Simulation summary

crystal & space group & theory & lattice constant a [Å] & cell length b [Å] & unit cell dimension c [Å] & experiment \\
\hline
InNbO$_4$ & P2/c, monoclinic & r²SCAN & 4.863 & 5.803 & 5.158 & a = 4.836, b = 5.771, c = 5.144 Å (powder X-ray diffraction, on the paper's own axes) \\